Calculated properties

Calculations on wurtzite LiBr in P63mc with DFT-PBEsol yield an atomic volume of 24.5 A^3/atom. In the lab, LiBr (Fm-3m) shows a volume of 20.81 Å³/atom (diffraction).
Calculations on ordered GaP0.875Sb0.125 in Cm with DFT-PBE (remark: doubtful: the gap is so narrow that the bands may be inverted) yield a me* of 0.14 m_e.
With r2SCAN+D3(BJ), we obtain for RbBSe3 in P21/c a directionally averaged hole effective mass (harmonic mean) of 1.199 m_e.
With PET-MAD-S 1.6 (machine-learned potential), we obtain for ordered Si2.5Ge0.5P4 in Cc an atomic volume of 20.9 A^3/atom.
With PET-OMat-S (machine-learned potential), we obtain for MnN2O6 in Pa-3 (uniaxial strain ∥ [111]: +2%) a strain energy Es of 0.762 meV per atom and a stress along the uniaxial loading direction (positive for tension) of 0.927 GPa.
Calculations on CdGeSb2Te5 in P3m1 with rev-vdW-DF2 yield a unit-cell parameter a of 4.320 Å, a lattice parameter c of 16.88 Å, a ρ of 6.491 g/cc, an average distance from each atom to its closest neighbor of 3.016 Å, a shortest Cd–neighbor distance in the first coordination shell of 3.026 Å and a first-shell Cd bond distance (max.) of 3.037 Å.
Calculations on a 2D sheet of Pb3GeSSe7 (in the unit cell of Sn3GeSSe7) with PW91 yield a theoretical energy band gap of 0.00 eV.
Calculations on TaSi5C6 in P3m1 (-2.4% biaxial strain in the (11-20) plane, other dimensions held) with LAK yield a DOS near EF (about ±0.4 eV) of 0.140 states/eV per atom.
With DFT-PBE, we obtain for Mg2CdBiCl3 in P4/mmm an incompressibility of 40 GPa.
With DFT-PBEsol, we obtain for PbHgTe2 in R-3m (at 2 GPa) a DOS near EF (about ±0.2 eV) of 0.347 states/eV per atom and a mean Fermi speed of 7.558 10⁵ m/s.
Calculations on SiH in P-3m1 (biaxial ε∥ = -3%, (0001) plane) with PET-MAD-S 1.6+D3(BJ) (machine-learned potential) yield a softest optical mode frequency at q = 0 (negative if unstable) of 416.0 cm⁻¹.
With PET-MAD-S 1.6+D3(BJ) (machine-learned potential), we obtain for As4SSe3I4 in Pm a softest optical mode frequency at q = 0 (negative if unstable) of -59.95 cm⁻¹.
With DFT-PBEsol, we obtain for Sb3N5 in Cmcm (+2.4% [001] uniaxial strain, lateral dimensions fixed) a strain energy Es of 7.177 meV per atom and a stress along the uniaxial loading direction (positive for tension) of 6.840 GPa.
Calculations on rock-salt strontium telluride in Fm-3m with GW (G₀W₀@PBE) yield a theoretical energy band gap of 2.79 eV. When it is measured, the smallest direct gap is 3.6 eV (optical spectroscopy).
Calculations on Hg4GaVO8 in F222 with PBE+D3(BJ) yield a first-shell O bond distance (max.) of 2.076 Å.
Calculations on PdCoOS in R3m with DFT-PBEsol yield a mean Fermi speed of 2.774 10⁵ m/s.